Q: What does DFT-LDA give for Ag2Cu2PF in P4mm?
A: The volume per atom is 14.3 Å3/atom.

Q: What does PBEsol+D3(BJ) give for In2GaAlO6 in P-6m2?
A: The directional harmonic mean hole mass ⟨1/mh*⟩⁻¹ is 1.849 m0.

Q: What does DFT (PBE) give for Hf2Zr6Co3Ni in C222?
A: The largest on-site spin moment is 0.000 μ_B.

Q: What does DFT (PBE) give for BaSrZr2O6 in Imm2 (+2.4% uniaxial strain along [001], other dimensions held)?
A: The energy relative to the unstrained structure is 6.856 meV atom⁻¹ and the σ (uniaxial, tension positive) is 6.253 GPa.

Q: What does DFT (PBEsol) give for a 2D form of HfSnS4?
A: The formation energy from the elements is -0.96 eV atom⁻¹.

When unstrained Mn5C2 (C2/c) is measured, the volume is 9.66 Å³/atom (298 K, diffraction).
Q: What does DFT (PBEsol) give for Mn5C2 in C2/c (-3% (001) biaxial strain)?
A: The volume per atom is 8.5 Å3/atom.

Q: What does DFT-LDA give for Ga3B2P3Sb2 in R3m (pressure: 8 GPa) (remark: doubtful: the k-mesh, or the interpolation on it, may be too coarse)?
A: The N(E) within ~0.2 eV of EF is 0.125 states/eV per atom.

Q: What does HSE06@PBE give for Li2TaNbO6 in R3 (at 6 GPa)?
A: The calculated Eg^dir is 5.656 eV.

Task: estimate the DFT (PBEsol) result for W3Mo5N8 in C2/m (remark: without LO-TO splitting).
Answer: highest-frequency Γ mode without LO–TO splitting 636 cm⁻¹

Experimentally, Al0.5In0.5N (alloy, wurtzite, P63mc) has an optical gap of 2.56 eV (film, sputtered on sapphire, degenerate n-type 10^20-10^21 cm-3, Burstein-Moss shifted).
Task: estimate the GW (G₀W₀@PBE) result for InAlN2 in P3m1.
Answer: calculated energy band gap 1.52 eV

Q: What does DFT (PBEsol) give for Ba2ZrTiO6 in Fm-3m (-3.6% uniaxial strain along [001], other dimensions held)?
A: The calculated Eg^dir is 2.345 eV.

Q: What does r2SCAN meta-GGA give for Hg3Ag3P2 in Pmmm?
A: The N(E) within ~0.2 eV of EF is 0.325 states/eV per atom.